{"formula": "Ca2P2Se6", "sg": "P21/c", "xc": "HSE06 hybrid DFT", "calculated least direct gap [eV]": 3.22}
{"formula": "orthorhombic MgRb₂Te₂", "sg": "No. 72", "xc": "HSE06 hybrid DFT", "calculated least direct gap [eV]": 3.23, "calculated band gap with spin-orbit coupling [eV]": 2.97}
{"formula": "rhombohedral bismuth telluride", "experiment": "smallest direct gap 0.18 eV", "xc": "HSE06 hybrid DFT", "calculated least direct gap [eV]": 0.91}
{"formula": "rhombohedral SnBi₂Te₄", "sg": "No. 166", "experiment": "density 7.49 g/cm³ (trigonal, calculated from lattice parameters)", "xc": "HSE06+D3", "calculated least direct gap [eV]": 0.62, "density [g/cm³]": 7.78, "energy above competing phases [meV/atom]": -1}
{"formula": "AgGaOS", "sg": "P21/c", "xc": "HSE06 hybrid DFT", "calculated least direct gap [eV]": 1.81, "density [g/cm³]": 5.00, "energy above competing phases [meV/atom]": 93}
{"formula": "orthorhombic NbInNd₂O₇", "sg": "No. 74", "xc": "HSE06 hybrid DFT", "remark": "4f levels left out", "calculated least direct gap [eV]": 4.40, "calculated band gap with spin-orbit coupling [eV]": 4.29}
{"formula": "monoclinic V₄SnO₁₂", "sg": "No. 5", "xc": "HSE06 hybrid DFT", "calculated least direct gap [eV]": 4.34}
{"formula": "RbN3", "sg": "P4/mmm", "experiment": "RbN3 (I4/mcm): density 2.79 g/cm³", "xc": "r²SCANh", "calculated least direct gap [eV]": 5.01, "calculated band gap with spin-orbit coupling [eV]": 5.01, "density [g/cm³]": 2.71, "energy above competing phases [meV/atom]": 19}
{"formula": "NiBSe3", "sg": "C2/m", "xc": "HSE06 hybrid DFT", "calculated least direct gap [eV]": 0.60, "calculated band gap with spin-orbit coupling [eV]": 0.26}
{"formula": "tetragonal IrMnO₄", "sg": "No. 109", "xc": "HSE06 hybrid DFT", "calculated least direct gap [eV]": 1.54}
{"formula": "RaMg2Sb2", "sg": "P-3m1", "xc": "optB86b-vdW", "calculated least direct gap [eV]": 1.32}
{"formula": "Y2GeTe4", "sg": "C2/m", "xc": "HSE06 hybrid DFT", "calculated least direct gap [eV]": 1.47}
{"formula": "tetragonal ordered Mg₀.₄Cd₀.₂Zn₀.₄Te", "sg": "No. 119", "xc": "HSE06 hybrid DFT", "calculated least direct gap [eV]": 2.24, "density [g/cm³]": 4.80, "energy above competing phases [meV/atom]": 12}
{"formula": "monoclinic Bi₃AsSe₃", "sg": "No. 11", "xc": "HSE06 hybrid DFT", "calculated least direct gap [eV]": 0.85}
{"formula": "AlTa2O6", "sg": "Cmmm", "xc": "r²SCANh", "calculated least direct gap [eV]": 1.26, "calculated band gap with spin-orbit coupling [eV]": 1.12, "density [g/cm³]": 8.40, "energy above competing phases [meV/atom]": 42}
{"formula": "monoclinic ordered AgGaTe₀.₅Se₁.₅", "sg": "No. 5", "xc": "HSE06 hybrid DFT", "calculated least direct gap [eV]": 1.32, "calculated band gap with spin-orbit coupling [eV]": 1.22, "density [g/cm³]": 5.64, "energy above competing phases [meV/atom]": 9}
{"formula": "tetragonal ordered Mg₀.₅Hg₀.₅SiP₂", "sg": "No. 82", "xc": "HSE06 hybrid DFT", "calculated least direct gap [eV]": 2.19}
{"formula": "monoclinic RuZnO₄", "sg": "No. 13", "xc": "HSE06 hybrid DFT", "calculated least direct gap [eV]": 1.28}
{"formula": "KCuTe", "sg": "P63/mmc", "xc": "HSE06 hybrid DFT", "calculated least direct gap [eV]": 1.61, "density [g/cm³]": 4.35, "energy above competing phases [meV/atom]": -44}
{"formula": "CaZr(BO3)2", "sg": "R-3", "xc": "r2SCAN meta-GGA", "calculated least direct gap [eV]": 5.05}
{"formula": "CdO", "sg": "Pm-3m", "experiment": "CdO (Fm-3m): smallest direct gap 2.35 eV (295 K); CdO (cubic, Fm-3m): density 8150 kg/m³, or 8.15 g/cm³ (298 K)", "xc": "PBE0", "calculated least direct gap [eV]": 1.46, "density [g/cm³]": 8.88, "energy above competing phases [meV/atom]": 459}
{"formula": "orthorhombic La₂Sr₂O₅", "sg": "No. 64", "xc": "HSE06 hybrid DFT", "calculated least direct gap [eV]": 4.95, "calculated band gap with spin-orbit coupling [eV]": 4.91}
{"formula": "monoclinic MoCa₃O₆", "sg": "No. 14", "xc": "r²SCANh", "calculated least direct gap [eV]": 3.85, "calculated band gap with spin-orbit coupling [eV]": 3.62, "density [g/cm³]": 4.08, "energy above competing phases [meV/atom]": 10}
{"formula": "orthorhombic Nb₂CaO₄", "sg": "No. 57", "xc": "HSE06 hybrid DFT", "calculated least direct gap [eV]": 2.38, "density [g/cm³]": 5.53, "energy above competing phases [meV/atom]": -95}
{"formula": "orthorhombic HgMg₂Te₃", "sg": "No. 36", "xc": "HSE06 hybrid DFT", "calculated least direct gap [eV]": 2.13, "calculated band gap with spin-orbit coupling [eV]": 1.84}
{"formula": "KAlTe2", "sg": "I4/mcm", "xc": "HSE06 hybrid DFT", "calculated least direct gap [eV]": 2.59, "calculated band gap with spin-orbit coupling [eV]": 2.33, "density [g/cm³]": 4.06, "energy above competing phases [meV/atom]": 11}
{"formula": "tetragonal GaZnAgTe₃", "sg": "No. 122", "xc": "HSE06 hybrid DFT", "calculated least direct gap [eV]": 1.33, "calculated band gap with spin-orbit coupling [eV]": 1.07}
{"formula": "cubic Au₃La₃Sb₄", "sg": "No. 220", "experiment": "smallest direct gap 0.7 eV (polycrystal, optical reflectivity)", "xc": "HSE06 hybrid DFT", "calculated least direct gap [eV]": 1.03, "density [g/cm³]": 9.43, "energy above competing phases [meV/atom]": -65}
{"formula": "orthorhombic Sc₂Sr₂O₅", "sg": "No. 46", "xc": "HSE06 hybrid DFT", "calculated least direct gap [eV]": 4.75, "density [g/cm³]": 4.29, "energy above competing phases [meV/atom]": 23}
{"formula": "orthorhombic ordered Sc₀.₅In₀.₅N", "sg": "No. 33", "xc": "HSE06 hybrid DFT", "calculated least direct gap [eV]": 3.35, "calculated band gap with spin-orbit coupling [eV]": 3.06}
{"formula": "AsPO5", "sg": "P212121", "xc": "HSE06 hybrid DFT", "calculated least direct gap [eV]": 4.68}
{"formula": "Bi3ScO6", "sg": "Ia-3", "xc": "HSE06 hybrid DFT", "calculated least direct gap [eV]": 3.29}